Compound	Symmetry	Case	experiment	Functional	Remark	Result
V4ZrS10	P-3m1	ε_biax = -3% in the (0001) plane	-	r2SCAN+rVV10	-	ε_zz (z normal to the (0001) plane) 1.966 %
Mn2IrO4	P2/m	-	-	DFT-PBEsol	-	formation enthalpy -1.0 eV per atom
orthorhombic MnCoSi	Pnma	-	volume 12.27 Å³/atom (diffraction)	DFT-r2SCAN	-	volume 12 Å3/atom
Mo2Al3	I4/mmm	-	-	DFT-HSE06	-	volume 15 Å3/atom
Cs2TeO2F4	I4/mmm	-	-	DFT-HSE06	-	calculated lowest direct bandgap 5.312 eV
In2Ga2SeTe3	R3m	-	-	N12	doubtful: it includes the strain energy of another functional's geometry	formation enthalpy -0.2 eV per atom
Y10CdAg	I4/mmm	-	-	DFT (LDA)	-	near-Fermi-level density of states (DOS, window half-width ≈ 0.4 eV) 1.491 states/eV per atom
MgHg5S3Te3	P3m1	-	-	DFT-HSE06	doubtful: it includes the strain energy of another functional's geometry	formation enthalpy -0.3 eV per atom
SnSi3O6	R3	-	-	rev-vdW-DF2	-	formation enthalpy -1.8 eV per atom
NiAgCu2	P2/m	ε_biax = -1% in the (100) plane	-	SevenNet-0 (machine-learned potential)	-	volume 13 Å3/atom
RaPbCl6	R-3	-	-	M05	-	calculated lowest direct bandgap 3.802 eV
HfVO4	I41md	-	-	MACE-MPA-0 (machine-learned potential)	-	bulk modulus B_0 198 GPa
BeZn4S3Se2	R3m	-	-	DFT-HSE06	-	effective mass of electrons 0.19 mₑ
BeSe	P63/mmc	under an applied pressure of 8 GPa	-	DFT-r2SCAN	-	effective mass of electrons 0.39 mₑ
CdHg3MgSe5	Imm2	-	-	PET-MAD-S 1.6 (machine-learned potential)	without LO-TO splitting	highest-frequency Γ mode without LO–TO splitting 286 cm-1
Cr5Co	Cmmm	-	-	DFT-r2SCAN	doubtful	bulk modulus B_0 136 GPa